r2SCAN+rVV10 gives KBaInBr6 [P-31c, #163] a volume of 37.0 Å³ per atom.

DFT-r2SCAN predicts that LiAgIn2S4 [I-4, #82] has a volume of 23.7 Å³ per atom.

DFT-r2SCAN predicts that Ba2InZrO6 [Fm-3m, #225] has a volume of 15.1 Å³ per atom.

Measurements on C10H5ClF2N2OS (P-1) find a volume of 12.41 Å³/atom (296 K, diffraction). r2SCAN+rVV10 gives C10H5ClF2N2OS [P-1, #2] a volume of 11.4 Å³ per atom.

r2SCAN+rVV10 gives Cs2MnNp2Se6 [C2/m, #12] a volume of 33.4 Å³ per atom.

DFT-r2SCAN predicts that Sr2Ir4GaSi3 [P-4m2, #115] has a volume of 17.8 Å³ per atom.

DFT-r2SCAN predicts that BaPdZn11 [C2/m, #12] has a volume of 16.7 Å³ per atom.

r2SCAN+U predicts that potassium pentafluoromanganate(III) [C2/c, #15] has a volume of 16.2 Å³ per atom.

DFT-r2SCAN predicts that Sr8RhPdAu2 [P2/m, #10] has a volume of 39.4 Å³ per atom.

r2SCAN+U+rVV10 gives V2O2IBr [Pmm2] a volume of 19.3 Å³ per atom.

DFT-r2SCAN gives Sc2Ni4Pd2B [P4/mmm, #123] a volume of 12.9 Å³ per atom.

DFT-r2SCAN predicts that YNi6Ge4 [P-6m2] has a volume of 13.4 Å³ per atom.

DFT-r2SCAN predicts that Ca3PtSn5 [P-62m, #189] has a volume of 26.1 Å³ per atom.

r2SCAN+U gives SnVSbO6 [P4_2nm, #102] a volume of 11.4 Å³ per atom.

DFT-r2SCAN predicts that ZnSc3N2 [P6_3/mmc, #194] has a volume of 14.3 Å³ per atom.

DFT-r2SCAN predicts that low-temperature Ni3Sn2 has a volume of 14.8 Å³ per atom.

DFT-r2SCAN predicts that Pd2CuAg [P4/mmm] has a volume of 14.7 Å³ per atom.

DFT-r2SCAN predicts that LaRuZn11 [C2/m] has a volume of 15.8 Å³ per atom.

DFT-r2SCAN gives ErYCu2O4 [P-3m1, #164] a volume of 15.1 Å³ per atom.

r2SCAN+rVV10 gives BaSnAs2 [I4/mcm, #140] a volume of 28.1 Å³ per atom.

r2SCAN+rVV10 predicts that HfSnSe4 [C2/m, #12] has a volume of 26.3 Å³ per atom.

r2SCAN+U+rVV10 predicts that Ag2MnAuBr6 [R3, #146] has a volume of 26.2 Å³ per atom.

DFT-r2SCAN predicts that Au2TiAl [Fm-3m] has a volume of 16.5 Å³ per atom.

r2SCAN+rVV10 gives Pb2BiI [R-3m] a volume of 36.7 Å³ per atom.